DFT results

double perovskite calcium magnesium tungstate by r2SCAN => volume 11.6 Å³/atom; vs expt.: volume = 11.60 Å³/atom (293 K, diffraction)
Ba2HgO2Cl2 (space group C2/m) by HSEsol => volume 24.0 Å³/atom